Crystal & Space group & Theory & Cell volume per atom [A^3/atom] & measured \\
\hline
hexagonal CuO & P6$_{3}$mc & PBEsol & 11.0 & CuO (C2/c): volume 10.11 Å³/atom (diffraction) \\
monoclinic CoPtSi$_{2}$ & P2$_{1}$ & MACE-MPA-0 (machine-learned potential) & 12.7 & - \\
4H-SnS2 & P63mc & PET-OMAD-S+D3(BJ) (machine-learned potential) & 21.1 & - \\
cubic ordered Ba$_{0.5}$Sr$_{0.5}$TiO$_{3}$ & Fm$\bar{3}$m & r²SCAN & 12.4 & - \\
diamond cubic Si & - & rSCAN & 20.1 & volume 20.02 Å³/atom (diffraction) \\
AlInGa4P4As2 & Cm & GFN1-xTB (tight binding) & 22.9 & - \\
monoclinic ordered In$_{0.5}$Al$_{0.5}$N & Pm & PBE & 13.2 & - \\
beta-Si$_{3}$N$_{4}$ & P6$_{3}$/m & PBE & 10.6 & volume 10.42 Å³/atom (diffraction) \\
CuPt-ordered In$_{0.5}$Ga$_{0.5}$Sb & - & LDA & 30.7 & - \\
rhombohedral YAl$_{3}$O$_{6}$ & R3 & LDA & 9.3 & - \\
monoclinic ordered In$_{0.25}$Ga$_{0.25}$Al$_{0.5}$Sb$_{0.5}$As$_{0.5}$ & Pm & PET-OMat-S (machine-learned potential) & 28.3 & - \\
SrCaTi2O6 & Fm-3m & r²SCAN & 11.7 & - \\
B1 ZrC & - & PBE & 13.1 & volume 12.98 Å³/atom (298 K, diffraction) \\
chalcopyrite ZnSiP$_{2}$ & I$\bar{4}$2d & PBEsol & 18.7 & - \\
tetragonal ordered AlP$_{0.5}$As$_{0.5}$ & P$\bar{4}$m2 & PBE & 22.2 & - \\
orthorhombic MnFe$_{2}$Ni & Pmmm & PET-OMat-S (machine-learned potential) & 11.3 & - \\
monoclinic Fe$_{2}$CoPt$_{2}$Mn$_{2}$Ni & C2/m & MACE-MPA-0 (machine-learned potential) & 13.0 & - \\
Ga4Te3S & P3m1 & PET-MAD-S 1.6+D3(BJ) (machine-learned potential) & 28.0 & - \\
rhombohedral BaCu$_{2}$Bi$_{2}$O$_{8}$ & R$\bar{3}$ & PBEsol & 14.5 & - \\
orthorhombic GeWO$_{5}$ & Pmma & PET-OMat-S (machine-learned potential) & 13.0 & - \\
Ti & Fm-3m & PBE & 17.3 & Ti (P63/mmc): volume 17.66 Å³/atom (diffraction) \\
Au2Ag7Sn3 & Amm2 & PBE & 20.3 & - \\
monoclinic Ga$_{2}$Al$_{4}$As$_{3}$Sb$_{3}$ & Pm & r2SCAN+D3(BJ) & 25.6 & - \\
rhombohedral GaAlO$_{3}$ & R3m & rev-vdW-DF2 & 10.3 & - \\
rhombohedral ordered Na$_{0.5}$Li$_{0.5}$Ta$_{0.5}$Nb$_{0.5}$O$_{3}$ & R3 & PBE & 11.8 & - \\
cubic ordered Sn$_{0.125}$Si$_{0.375}$Ge$_{0.5}$ & P$\bar{4}$3m & PET-MAD-S 1.6 (machine-learned potential) & 23.1 & - \\
hexagonal TiCo$_{6}$Ge$_{6}$ & P6/mmm & PET-OMat-S (machine-learned potential) & 13.0 & - \\
hexagonal LaY$_{2}$ & P$\bar{6}$m2 & PET-OMat-S (machine-learned potential) & 34.4 & - \\
monoclinic Ti$_{3}$Co$_{4}$Al$_{5}$ & Pm & SevenNet-0 (machine-learned potential) & 13.5 & - \\
monoclinic Hf$_{2}$Sn$_{2}$S$_{5}$O$_{3}$ & Cm & PBE & 19.8 & - \\
monoclinic BAl$_{2}$N$_{3}$ & Cm & MACE-MPA-0 (machine-learned potential) & 8.9 & - \\
orthorhombic Ta$_{3}$As$_{2}$P & Imm2 & MACE-MPA-0 (machine-learned potential) & 16.8 & - \\